Simulation summary

HfGeSe (P4/nmm) / r2SCAN / volume: 18.8 Å³/atom [measured: volume 18.61 Å³/atom (diffraction)]